Computed values

compound; symmetry; system; functional; remark; magnetic moment [μ_B/atom]; measured
Nb4CrN5; I4/m; (100) surface, 10.3 Å film; hybrid DFT (HSE06); -; 0.35; -
TaCrN(10-10) surface; P31m, trigonal; 4.4 Å thick layer; hybrid DFT (HSE06); -; 0.88; -
Co3Ni2AgAl15; Cm, monoclinic; -; optB88-vdW; -; 0.06; -
Mn2Ga2Se5; P-3m1, trigonal; -; DFT (LDA); not the ground state; 1.05; -
ZnReF6(11-20) surface; R-3, rhombohedral; 7.8 Å thick layer; hybrid DFT (HSE06); -; 0.38; -
HfVZrCrN4; Pmm2, orthorhombic; -; DFT (LDA); -; 0.38; -
Cs2VF2Br4; I4/mmm, tetragonal; -; LDA+U; -; 0.11; -
VPt7(100) surface; I4/mmm, tetragonal; 3.9 Å thick layer; DFT (LDA); -; 0.00; -
MnRhNiAl(110) surface; F-43m, cubic; 8.3 Å thick layer; vdW-DF-cx; -; 1.05; -
SmRuGe; P4/nmm; (100) surface, 6.4 Å film; DFT (PBEsol); -; 1.86; -
FeRh2Co(100) surface; I-4m2, tetragonal; 3.6 Å thick layer; DFT (PBEsol); -; 1.61; -
V3CrSe8; R-3m, rhombohedral; 2D sheet, number of layers: 1; r2SCAN+rVV10; -; 0.45; -
UPt; R-3m; -; DFT (LDA); -; 0.00; UPt (CrB type, Cmcm): saturation moment per atom 0.113 μB
WIr3Co2(110) surface; C2/m, monoclinic; 10.1 Å thick layer; EV93; -; 0.59; -
Ru4Rh3Ni(11-20) surface; P-6m2, hexagonal; 4.0 Å thick layer; DFT (PBEsol); -; 0.13; -
K2AgVSe4; Fddd; (100) surface, 4.4 Å film; DFT (r2SCAN); -; 0.25; -
CoNi3Cu2(11-20) surface; P3m1, trigonal; 3.7 Å thick layer; r2SCAN+rVV10; -; 0.75; -
IrCo4Ni3; P3m1; (11-20) surface, 3.8 Å film; BLYP; -; 1.17; -
Mg3Gd2Ni2; Cmmm, orthorhombic; -; HISS; -; 2.10; -
ZrVS4(010) surface; Pc, monoclinic; 18.1 Å thick layer; hybrid DFT (HSE06); -; 0.17; -
iron metagermanate clinopyroxene; -; -; hybrid DFT (HSE06); -; 0.80; -
CrPt5(110) surface; P4/mmm, tetragonal; 3.8 Å thick layer; DFT (PBEsol); doubtful: the cells may differ in a second way, such as a distortion that only some of them made, so their differences needn't come from the stated change; 0.12; -
SmMnSi; P4/nmm, tetragonal; -; PBEsol+SOC; -; 2.59; -
iron; Fm-3m, cubic; -; DFT (LDA); doubtful; 0.00; Fe (phase not stated): saturation moment per atom 2.2 μB (300 K, bulk value)
IrIn2BiO8(010) surface; Cmmm, orthorhombic; 3.5 Å thick layer; optB88-vdW; not the ground state; 0.16; -
MnFeAl2; Cmcm, orthorhombic; -; DFT (PBEsol); -; 0.66; MnFeAl2 (alloy, Pm-3m): saturation moment per atom 0.44 μB (2 K, SQUID)
Ru5NiIr5Co; Imm2; -; DFT (r2SCAN); -; 0.19; -
Na2Li2IrO4(001) surface; C2/m, monoclinic; 18.0 Å thick layer; HISS; -; 0.11; -
Hf5Fe4Al; P4/mmm; (101) surface, 12.2 Å film; DFT (PBEsol); -; 0.16; -
SrMoF6; C2, monoclinic; -; hybrid DFT (HSE06); -; 0.25; -
MoRh2Co(100) surface; I4/mmm, tetragonal; 5.6 Å thick layer; DFT (LDA); -; 0.36; -
CaVAs2O8(100) surface; C2/m, monoclinic; 4.0 Å thick layer; DFT (r2SCAN); -; 0.08; -